cubic K3Bi: calculated and measured properties

### Lattice constant a
| source | value | notes |
|---|---|---|
| DFT (PBEsol) | 8.548 Å | calculated |
| r2SCAN meta-GGA | 8.607 Å | calculated |
| expt. | 8.805 Å | powder X-ray diffraction |